DFT results

When K2Ga2As3 (P21/c) is calculated with DD-PBE0, the calculated lowest direct bandgap is 1.707 eV.

We ran vdW-DF on rutile vanadium(IV) oxide (P42/mnm) (sheared by +2.25% between the [110] and [001] axes) and found that its magnetization M is 0.3 μB per atom.

When LaTlS2 (Imma) is calculated with GGA-PBEsol, the bulk elastic modulus is 52 GPa.

When HfZrCr6N8 (Fmmm) is calculated with r²SCAN (remark: not the ground state), the DOS near EF (about ±0.4 eV) is 0.197 states/eV per atom, the DOS spin polarization near EF is 5.53 % and the maximum local spin moment is 2.877 μB.

We ran GGA-PBEsol on CeCu2Sn2 (I4/mmm) and found that its V/N is 21 Å3/atom.

We ran r2SCAN-L on AgSnBi2Te4 (P2/m) (at 2 gigapascals) and found that its DOS near EF (about ±0.2 eV) is 0.617 states/eV per atom.

We ran rev-vdW-DF2 on CrFCl2 (Immm) (under biaxial strain of +1% in the (001) plane) and found that its V/N is 19 Å3/atom.

When Hg3STe2 (P1) is calculated with HSE06, the ΔEf is -0.2 eV/atom.

When GaAl3BN5 (R3m) is calculated with TASK, the calculated lowest direct bandgap is 4.387 eV.

When CdO (Fm-3m) is calculated with HSE06, the V/N is 13 Å3/atom. Experiment gives CdO (Fm-3m) a volume of 12.94 Å³/atom (diffraction).

When FeNb2S6 (Cm) (+0.8% uniaxial strain along [010]) is calculated with HSE06+D3, the a-axis lattice constant is 5.513 Å, the unit cell dimension b is 9.655 Å, the cell length c is 6.414 Å, the density is 4.406 g/cm^3, the mean nearest-neighbour distance is 2.327 Å and the distance from iron to the closest atom in its first coordination shell is 2.296 Å.

When FeCo2Ir2ZnGa2 (P4mm) is calculated with r²SCAN, the magnetization M is 0.7 μB per atom.

When Pb3MoO6 (C2/m) (under biaxial strain of -3% in the (001) plane, other dimensions fixed) is calculated with GGA-PBEsol, the calculated band gap is 0.7 eV.

We ran PET-OMat-S (machine-learned potential) on GaIn4AsBi4 (R3m) and found that its softest optical mode frequency at q = 0 (negative if unstable) is 12.57 1/cm.

We ran r²SCAN on Hf2CoCu3Al2 (P3m1) and found that its V/N is 15 Å3/atom.

We ran SevenNet-l3i5 (machine-learned potential) on Sr2Au2CoO2Se2 (I4/mmm) (remark: without LO-TO splitting) and found that its highest phonon wavenumber at q = 0 (without LO–TO splitting) is 332 1/cm.

When TaCu6Al5 (Cmmm) is calculated with GGA-PBEsol (remark: without LO-TO splitting), the highest phonon wavenumber at q = 0 (without LO–TO splitting) is 370 1/cm.

We ran HSE06 on Ru2SiGe (P21) and found that its calculated lowest direct bandgap is 0.797 eV. Experimentally, RuSi0.5Ge0.5 (alloy, P213) has a band gap of 0.2 eV (electrical transport).

When Zr5CrN6 (C2/m) is calculated with HSEsol (remark: not the ground state), the calculated band gap is 0.0 eV.

When Nb2Pt2Se5Te3 (P3m1) is calculated with rev-vdW-DF2 (remark: doubtful: the average over energy may be far from the value at the Fermi level itself, and can even change the other way), the DOS near EF (about ±0.4 eV) is 0.530 states/eV per atom.

We ran rev-vdW-DF2 on sulfurous anhydride (SO2) (Aea2) (at 2 gigapascals) and found that its V/N is 15 Å3/atom. As measured, SO2 (Aea2) at ambient pressure has a volume of 18.45 Å³/atom (143 K, diffraction).

When RhGa (P213) (+2% biaxial strain in the (001) plane) is calculated with PET-MAD-S 1.6 (machine-learned potential), the V/N is 14 Å3/atom. Experiment gives unstrained RhGa (Pm-3m) a volume of 13.55 Å³/atom (diffraction).

When ZrMo3S8 (Imm2) (under biaxial strain of -1% in the (010) plane) is calculated with GFN1-xTB (tight binding) (remark: doubtful: it relaxed to a cell whose proportions differ from the given one's by over 8%), the energy difference ΔE with respect to the unstrained lattice is 2.024 meV/atom and the mean in-plane stress σ∥ (positive = tensile) is -1.789 GPa.

When Pt2Pd3Si4 (P3m1) (at 5 GPa) is calculated with PBEsol+SOC, the V/N is 15 Å3/atom.

When Ca2NiN2 (C2/m) (-1% uniaxial strain along [010]) is calculated with HISS, the V/N is 15 Å3/atom. When unstrained Ca2NiN2 (I4/mmm) is measured, the volume is 15.56 Å³/atom (297 K, diffraction).

When Ru3Ge (Pm-3m) is calculated with GGA-PBEsol, the ΔEf is 0.2 eV/atom.

We ran optB88-vdW on HfSnS2Se2 (Cm) and found that its V/N is 25 Å3/atom.

We ran PBEsol+DMFT on V4Fe5Al (P4/mmm) and found that its largest long-lived d-shell local moment in the paramagnetic state is 0.755 μB, its maximum instantaneous local moment of a d shell is 1.871 μB and its effective mass enhancement is 1.773.

We ran CAM-B3LYP on NaMg2AlSeS3 (Cm) (+1% biaxial strain in the (010) plane) and found that its calculated band gap is 6.9 eV.

When TiMo3S2Te6 (P3m1) is calculated with LDA (remark: doubtful: it includes the strain energy of another functional's geometry), the ΔEf is -0.5 eV/atom.

We ran r²SCAN on La3Ni2S6 (I4/mmm) and found that its ΔEf is -1.7 eV/atom.

We ran GGA-PBEsol on a 2D sheet of ordered PbS0.5Se0.5 (remark: doubtful) and found that its average electron effective mass is 0.13 mₑ.